C4HN7O3 (P21/c): theory against experiment

Volume
- calculated, r²SCAN+rVV10: 11.98 Å³/atom
- measured: 12.90 Å³/atom (298 K, diffraction)